First-principles data

CuNiCo2 in No. 99 was studied in EAM (force field), where its shear modulus (VRH average) equals 67.72 GPa, its Young's modulus (Voigt–Reuss–Hill average) equals 178.0 GPa, its single-crystal elastic constant C11 equals 278.6 GPa, its single-crystal elastic constant C12 equals 68.09 GPa, its single-crystal elastic constant C13 equals 134.5 GPa and its single-crystal elastic constant C33 equals 205.1 GPa. ordered Cu5Al0.5In0.5 in No. 189 (+1% (0001) biaxial strain) was studied in PET-OMat-S (machine-learned potential), where its E_strain equals 1.791 meV/atom and its direction-averaged in-plane stress σip (positive for tension) equals 2.207 GPa. Ga2BPAs2 in No. 44 (+2% (001) biaxial strain) was studied in HSE06, where its calculated minimum vertical band gap equals 1.388 eV, its hole conductivity effective mass (directional harmonic mean) equals 0.201 mₑ, its E_strain equals 7.694 meV/atom and its direction-averaged in-plane stress σip (positive for tension) equals 3.280 GPa. C8H10ClN3O in No. 2 (P = 1 GPa) was studied in rVV10, where its wavenumber of the lowest-lying optical phonon at the Brillouin zone centre (negative if imaginary) equals 50.72 1/cm. TaLaBa2O6 in No. 148 (-1.5% (11-20) biaxial strain) was studied in HSE06+BSE (remark: doubtful: the cells may differ in a second way, such as a distortion that only some of them made, so their differences needn't come from the stated change), where its lowest direct exciton binding energy equals 0.612 eV. In experiments on Al (Fm-3m), the band gap is 0 eV (a metal, no gap). face-centered cubic aluminium was studied in HSE06, where its calculated bandgap equals 0.0 eV. Measurements on InSbSe3 (α, orthorhombic) find a band gap of 1.1 eV. InSbSe3 in No. 156 was studied in N12-SX, where its calculated bandgap equals 0.9 eV. Within MS0, Sn3Nb5C in No. 193 (remark: doubtful: it includes the strain energy of another functional's geometry) is found to have an enthalpy of formation of -0.3 eV per atom. Ag8In2SnPbSb4 in Cmmm was studied in r2SCAN+SOC, where its volume equals 23 Å³/atom. Within HSE06, BiCa2I in No. 166 is found to have an electron band mass of 0.20 mₑ. Within r2SCAN+D3(BJ)-ATM, C12H12F4CuN2 in No. 2 is found to have a net spin moment of 0.0 μB per atom. Within MACE-MPA-0 (machine-learned potential), Y2SbTe in No. 227 is found to have a bulk modulus K of 57 GPa. Within r2SCAN, MoTiN in No. 109 (ε_[110] = +1%, uniaxial) is found to have an average lateral strain of -0.349 %. Ga4NP2As in P3m1 (P3m1 order with 10% unlike pairs) was studied in r2SCAN, where its volume equals 19 Å³/atom. Y4RuNi3 in I4/mmm (-1.5% biaxial strain in the (001) plane) was studied in r2SCAN, where its a-axis length equals 4.699 Å, its c-axis lattice parameter equals 27.41 Å, its mass per unit volume equals 6.942 g/cc, its mean NN distance equals 2.899 Å, its distance from nickel to the closest atom in its first coordination shell equals 2.888 Å and its distance from Ni to its farthest first-shell neighbor equals 2.921 Å. Experiment gives unstrained Sr2Ta2O7 (Cmcm) a band gap of 4.6 eV. strontium pyrotantalate in No. 12 (in the Sr2Bi2O7 lattice) was studied in GW (G0W0 from HSE06), where its calculated minimum vertical band gap equals 6.385 eV. Within r2SCAN, antimony(III,V) oxide in No. 141 is found to have a DOS near EF (about ±0.2 eV) of 0.226 states/eV per atom. Within PET-OMAD-S (machine-learned potential), TlSe-type TlInS2 in I4/mcm is found to have a bulk modulus K of 31 GPa. Within HSE06+D3, AlSF in No. 38 is found to have a calculated minimum vertical band gap of 4.363 eV. Ga3Co4V in No. 65 (Cmmm chemical order, 42% hetero-pairs) was studied in PBEsol, where its net spin moment equals 0.3 μB per atom. Within PET-OMat-S (machine-learned potential), W6MoTa in No. 65 is found to have a shear modulus (VRH average) of 120.1 GPa, a Young's modulus (Voigt–Reuss–Hill average) of 314.7 GPa, a ν_VRH of 0.310, a polycrystalline P-wave velocity of 4.987 km/s, a polycrystalline transverse sound velocity of 2.617 km/s and a Debye characteristic temperature from elastic data of 343.4 K. Bi2SnHg in No. 59 was studied in optB88-vdW, where its DOS near EF (about ±0.2 eV) equals 0.485 states/eV per atom. CdGd3Mg2 in No. 65 was studied in PET-OMat-S (machine-learned potential) (remark: without LO-TO splitting), where its maximum zone-center phonon frequency (no LO-TO splitting) equals 204 1/cm. Within PBEsol, Ni2ZrSi5 in No. 139 is found to have an enthalpy of formation of -0.3 eV per atom. Within PBEsol, CdAuKS2 in No. 13 (ε_[100] = +0.5%, uniaxial) is found to have a calculated bandgap of 2.0 eV. Within r2SCAN, Ti3SbO2 in P-3m1 (at 12 GPa) is found to have a volume of 12 Å³/atom. Within rev-vdW-DF2, PdPt5S12 in No. 12 is found to have a volume of 19 Å³/atom. Within AM05, Zn3GeS4 in No. 25 is found to have an electron band mass of 0.56 mₑ. Within HSE06, MoTi5CrN7 in No. 160 is found to have a largest atomic spin magnetic moment of 2.422 μB. Ga2Ni2ScSr in No. 164 was studied in PBEsol, where its single-crystal elastic constant C33 equals 97.37 GPa, its single-crystal elastic constant C44 equals 17.78 GPa, its ν_VRH equals 0.342, its polycrystalline P-wave velocity equals 4.297 km/s, its polycrystalline transverse sound velocity equals 2.106 km/s and its Debye characteristic temperature from elastic data equals 265.7 K. Within rVV10, C12H32N2Se9 in No. 5 is found to have an electron band mass of 3.69 mₑ. Within LMBJ, NiGeO3 in No. 155 is found to have a largest atomic spin magnetic moment of 1.809 μB.